{"compound": "CuO", "space_group": "P21/c", "method": "r2SCAN+U", "shear elastic modulus [GPa]": 57, "tensile modulus [GPa]": 150, "measured": "CuO (C2/c): shear modulus 47 GPa (polycrystal, measured elastic data extrapolated to full density), Young's modulus 125 GPa (polycrystal, measured elastic data extrapolated to full density)"}
{"compound": "AlSi3C3N", "space_group": "P3m1", "method": "HSE06", "calculated minimum direct band gap [eV]": 4.88, "ρ_calc [g/cm³]": 3.24, "energy above the convex hull of competing phases [meV atom⁻¹]": 27}
{"compound": "MgHf2N3", "space_group": "Immm", "system": "(150) surface plane", "method": "r2SCAN", "work function φ [eV]": 2.2}
{"compound": "NaInSb2", "space_group": "P-42_1m", "method": "r2SCAN+rVV10", "formation enthalpy [eV atom⁻¹]": -0.3}